Computed values

Formula, Symmetry, System, Functional, Computed band gap [eV], lab value
tetragonal LaCoAl6, P4/mmm, on the lattice of LaCoGa6, hybrid DFT (HSE06), 0.0, -
cubic MgPtSn, F-43m, -, hybrid DFT (HSE06), 0.0, -
triclinic Rb2Hg3Sn2S8, P-1, -, DSH, 3.3, Rb2Hg3Sn2S8 (monoclinic): band gap 2.4 eV
tetragonal Rb2ZnSnTe4, I-42m, "-1.5% uniaxial strain along [001], other dimensions held", hybrid DFT (HSE06), 1.6, -
monoclinic HfNbSe2Te2, C2/m, -, r²SCAN+rVV10, 0.0, -
orthorhombic Ca3YNP2, Immm, -1.5% uniaxial strain along [001], mBJ, 1.3, -
PtAl5, P-3m1, on the lattice of NiAl5, MS0, 0.0, -
hexagonal calcium iridate, P6_322, +0.5% biaxial strain in the (0001) plane, HISS, 0.0, "unstrained CaIrO3 (post-perovskite, Cmcm): band gap 0.34 eV (resistivity)"
Si2CN4, Aea2, -3% biaxial strain in the (010) plane, hybrid DFT (HSE06), 5.8, -
monoclinic Ru3Al5, C2/m, -, DFT (PBEsol), 0.0, -
β-cristobalite silicon(IV) oxide, I-42d, -, hybrid DFT (HSE06), 7.6, SiO2 (phase not stated): band gap 9.2 eV
C14H12O8S4, P-1, at 3 GPa, rVV10, 0.7, -